formula, space group, system, method, remark, result, measured
monoclinic TaLi5O5, C2/m, -, PBEsol, doubtful: it includes the strain energy of another functional's geometry, enthalpy of formation -2.35 eV atom⁻¹, -
face-centered cubic Mo, -, -, PBEsol, -, ρ 10.27 g/cm3; avg. NN distance rNN 2.799 angstrom; lattice constant a 3.959 angstrom; mean distance d_avg of the 12 nearest atoms from the Mo site 2.799 angstrom, Mo (Im-3m): density 10220 kg/m³ (>99% pure)
hexagonal CuAl, P-6m2, uniaxial [1-100] strain of -1%, PBE, -, cell volume per atom 13.7 Å³ per atom, unstrained CuAl (C2/m): volume 14.03 Å³/atom (diffraction)
tetragonal Pb4SeTe3, P4/mmm, -, PET-OMat-S (machine-learned potential), -, cell volume per atom 34.2 Å³ per atom, -
tetragonal SnCdO2, P4mm, in the ZnSnO2 lattice, HSE06@PBE, -, calculated smallest valence-to-conduction band gap at the same k-point 1.538 eV, -
trigonal Sn2CuPt, P-3m1, +0.8% equibiaxial strain in (0001), PBEsol, -, out-of-plane strain normal to (0001) -0.646 %, -
B1 AgCl, -, -, WC, -, calculated smallest valence-to-conduction band gap at the same k-point 2.746 eV, "smallest direct gap 5.15 eV (single crystal, direct transition at zone centre)"
trigonal MoCrN2, P-3m1, +1% equibiaxial strain in (10-10), MACE-MPA-0 (machine-learned potential), -, cell volume per atom 9.4 Å³ per atom, -
orthorhombic HfZrPbBaO6, Pmm2, in the BaPbZrTiO6 lattice, PBEsol, -, hole conductivity effective mass (directional harmonic mean) 0.539 m₀, -
cubic TiO2, Fd-3m, in the GeO2 lattice, PBE, -, calculated band gap 3.98 eV, TiO2 (TiO2(B)): band gap 3.0 eV (n-type)
chalcopyrite-type ZnGeP2, -, "uniaxial ε_[001] = +1.5%, ε⊥ = 0", WC, -, "hole conductivity effective mass (directional harmonic mean) 0.179 m₀; strain energy 1.744 meV per atom; uniaxial stress (+ tensile, − compressive) 1.924 GPa", "unstrained ZnGeP2 (I-42d): hole mass 0.5 m_e (260 to 430 K, transport)"
PtCu3Al, R3m, -, PET-OMat-S (machine-learned potential), -, elastic stiffness constant C44 48.66 GPa; Poisson's ratio νH in the Hill approximation 0.331; polycrystalline longitudinal sound velocity 4.700 km/s; S-wave velocity of the polycrystalline material 2.362 km/s; Debye temperature (elastic) 332.4 K, -